First-principles data

Within MACE-MPA-0+D3(BJ) (machine-learned potential), cubic lanthanum gallate is found to have a shear modulus (Hill average) of 101.2 GPa, a Young's modulus (Hill average) of 259.3 GPa, an elastic constant C11 of 325.8 GPa, an elastic constant C12 of 133.5 GPa, an elastic constant C44 of 104.7 GPa and a Poisson's ratio (Hill average) of 0.281.
Within MACE-MPA-0 (machine-learned potential), ordered SrZr$_{0.5}$Ti$_{0.5}$O$_3$ (Amm2) is found to have a shear modulus (Hill average) of 46.67 GPa, a Young's modulus (Hill average) of 124.3 GPa, a Poisson's ratio (Hill average) of 0.332, a longitudinal speed of sound in a polycrystal of 6.127 km/s, a transverse speed of sound in a polycrystal of 3.076 km/s and an elastic Debye temperature of 428.1 K.
Within r2SCAN, InGaPSb (R3m) (at 3 GPa) is found to have a shear modulus (Hill average) of 34.34 GPa, a Young's modulus (Hill average) of 89.22 GPa, an elastic constant C11 of 128.9 GPa, an elastic constant C12 of 49.01 GPa and an elastic constant C13 of 41.69 GPa.
MgSnN2 (P3m1) was studied in PBE (remark: doubtful), where its shear modulus (Hill average) equals 56.15 GPa, its Young's modulus (Hill average) equals 144.5 GPa, its elastic constant C11 equals 202.6 GPa, its elastic constant C12 equals 86.20 GPa, its elastic constant C13 equals 62.94 GPa and its elastic constant C33 equals 191.3 GPa.
cubic calcium zirconate was studied in PBE, where its shear modulus (Hill average) equals 84.92 GPa, its Young's modulus (Hill average) equals 215.4 GPa, its elastic constant C11 equals 324.3 GPa, its elastic constant C12 equals 70.43 GPa and its elastic constant C44 equals 64.56 GPa. When CaZrO3 (Pnma) is measured, the Young's modulus is 180 GPa (ceramic).
Within PBE, NbP (niobium phosphide) (I4$_1$md) is found to have a shear modulus (Hill average) of 109.5 GPa, a Young's modulus (Hill average) of 275.4 GPa, an elastic constant C11 of 327.4 GPa, an elastic constant C12 of 152.1 GPa, an elastic constant C13 of 124.1 GPa and an elastic constant C33 of 264.4 GPa. Measurements on it find a C11 of 350 GPa (tetragonal non-centrosymmetric, single crystal, 77 K, ultrasound pulse-echo) and a C33 of 280 GPa (tetragonal, 1.8 K, ultrasound pulse-echo with density).
Within PBE, Ruddlesden-Popper Ba$_2$ZrO$_4$ (I4/mmm) is found to have a shear modulus (Hill average) of 56.49 GPa, a Young's modulus (Hill average) of 143.9 GPa, an elastic constant C11 of 206.4 GPa, an elastic constant C12 of 52.36 GPa and an elastic constant C13 of 63.93 GPa.
Within PET-MAD-S 1.6 (machine-learned potential), Sb$_4$Te$_2$Se (R-3m) (remark: doubtful: it relaxed to a cell whose proportions differ from the given one's by over 8%) is found to have a shear modulus (Hill average) of 14.01 GPa, a Young's modulus (Hill average) of 34.48 GPa, an elastic constant C11 of 63.41 GPa, an elastic constant C12 of 18.50 GPa, an elastic constant C13 of 13.82 GPa and an elastic constant C33 of 16.77 GPa.